Calculated properties

Crystal	Space group	System	Theory	Remark	Result	lab value
Sn₂NiSrSi	I4mm	-	r²SCAN	-	V/N 21.9 Å3/atom	-
delafossite PdCoO2	R-3m	+1.5% uniaxial strain along [0001], other dimensions held	HSE06	-	calculated energy gap 0.00 eV	unstrained PdCoO2 (R-3m): band gap = 0 eV (a metal, no gap)
NaO₂Cl	Cmcm	-	PBEsol	-	effective mass of electrons 0.98 mₑ	-
NbZrSb	I4/mmm	+2% equibiaxial strain in (100)	PET-MAD-S 1.6 (machine-learned potential)	-	V/N 21.2 Å3/atom	-
Cu₃PTe₄	P4̄3m	-	HISS	-	Poisson's ratio ν_H in the Hill approximation 0.312; longitudinal wave velocity of the polycrystalline aggregate 3.898 km/s; aggregate shear-wave velocity V_S 2.037 km/s; Debye characteristic temperature from elastic data 230.2 K	-
ZnLaGe₂Si	I4mm	-	PBEsol	-	formation energy from the elements -0.41 eV per atom	-
RhLiNa₂Cl₆	R3	-	vdW-DF	-	V/N 25.1 Å3/atom	-
K₆OTe₂	Fm3̄m	-	PBEsol	-	minimum optical phonon frequency ω_min at the Γ point (imaginary modes negative) 35.07 cm⁻¹; relative permittivity ε_r (electronic contribution, averaged over directions) 4.332; long-wavelength index of refraction (isotropic average) 2.081; refractive index difference n_e − n_o 0.000	-
AlPt₂Zr₂Sb	I4̄2d	-	PBEsol	-	incompressibility 146 GPa	-
Ga₂Se₃	I4₁md	(001) biaxial strain, ε_∥ = +2.4%, ε_⊥ = 0	GW (G0W0@r2SCAN)	-	calculated energy gap 3.13 eV	unstrained Ga2Se3 (phase not stated): band gap = 1.9 eV
InGeGaTe₃	P3m1	-	SevenNet-0 (machine-learned potential)	without LO-TO splitting	ω_max(Γ) 143 cm⁻¹	-
NbHfCSi	Pmn2₁	-	HSE12s	-	calculated energy gap 0.00 eV	-
BiNi₆Sb	Cmmm	-	MACE-MPA-0 (machine-learned potential)	-	formation energy from the elements 0.01 eV per atom	-
NiAg8	I4/mmm	-	PBEsol	-	formation energy from the elements 0.08 eV per atom	-
ordered In₀.₂₅Al₀.₇₅Te	P6₃mc	-	LDA	-	V/N 31.0 Å3/atom	-
SbB3P2As2	P3m1	-	PBEsol	-	elastic constant C33 175.8 GPa; elastic constant C44 11.02 GPa; Poisson's ratio ν_H in the Hill approximation 0.291	-